Q: What does r2SCAN+D3(BJ) give for tetragonal BiLiOSe (#129)?
A: The formation energy per atom is -1.22 eV atom⁻¹.

Task: estimate the vdW-DF2 result for monoclinic AgPd4Pt4Zn (#12).
Answer: theoretical electronic band gap 0.00 eV

Task: estimate the hybrid DFT (HSE06) result for orthorhombic aluminium tetraoxycarbide (#36) (+2.25% [001] uniaxial strain).
Answer: lowest zone-centre optic mode frequency (negative when imaginary) 159.8 cm⁻¹

Task: estimate the hybrid DFT (HSE06) result for orthorhombic AlAu2 (#36).
Answer: near-Fermi-level density of states (DOS, window half-width ≈ 0.2 eV) 0.234 states/eV per atom

Task: estimate the DFT (r2SCAN) result for AlB5N6 (P3m1) (at 5 GPa).
Answer: lowest zone-centre optic mode frequency (negative when imaginary) 162.5 cm⁻¹, mean phonon thermal conductivity κph at a temperature of 300 K 235.0 W m-1 K-1, lattice thermal conductivity κ⊥ (normal to c) at room temperature 303.5 W m-1 K-1 and average κL at room temperature (isotopically pure) 297.6 W m-1 K-1

Task: estimate the DFT (r2SCAN) result for tetragonal ordered Ga0.8Al0.2As (#119).
Answer: cell volume per atom 22.8 Å³/atom

Task: estimate the DFT (PBEsol) result for orthorhombic ordered In0.25Ga0.5Al0.25Sb (#38) ((100) in-plane biaxial strain of -3%, no out-of-plane cell relaxation).
Answer: lowest zone-centre optic mode frequency (negative when imaginary) 22.49 cm⁻¹

Q: What does r2SCAN+D3(BJ) give for rhombohedral SbSe3Si (#148)?
A: The bulk modulus B is 29 GPa.

Experimentally, K3VO4 (I-42m) has a volume of 17.82 Å³/atom (diffraction).
Task: estimate the SG4 result for orthorhombic tripotassium orthovanadate (#44).
Answer: cell volume per atom 19.9 Å³/atom

Task: estimate the hybrid DFT (HSE06) result for tetragonal ordered Sn0.25Ge0.5Si0.25Te2 (#81) (remark: doubtful: it relaxed to a cell whose proportions differ from the given one's by over 8%).
Answer: theoretical electronic band gap 1.28 eV

Q: What does DFT (r2SCAN) give for orthorhombic CuPtS2 (#53)?
A: The formation energy per atom is -0.41 eV atom⁻¹.

Task: estimate the HISS result for cubic Cu5Sc (#216).
Answer: lowest zone-centre optic mode frequency (negative when imaginary) 87.20 cm⁻¹

Task: estimate the DFT (r2SCAN) result for Li2AcBSeS3 (Cm).
Answer: density ρ 4.499 g/cm^3, avg. NN distance rNN 2.226 Å, lattice constant a 7.590 Å, b-axis lattice constant 8.988 Å, lattice parameter c 5.931 Å and cell angle beta (conventional cell) 128.9 °

Q: What does DD-RSH-CAM give for monoclinic MoO6Sr3 (#12) (fixed Ba3MoO6 cell)?
A: The theoretical minimum direct energy gap is 4.772 eV.

Task: estimate the WC result for trigonal Ge2MgSiY (#156).
Answer: near-Fermi-level density of states (DOS, window half-width ≈ 0.2 eV) 0.333 states/eV per atom

Task: estimate the DFT (r2SCAN) result for trigonal CsF6NaSe (#149) ((0001) in-plane biaxial strain of +2%, no out-of-plane cell relaxation).
Answer: lowest zone-centre optic mode frequency (negative when imaginary) 27.71 cm⁻¹, average high-frequency dielectric constant 2.041, mean long-wavelength refractive index 1.429 and birefringence n∥ − n⊥ relative to the optic axis -0.008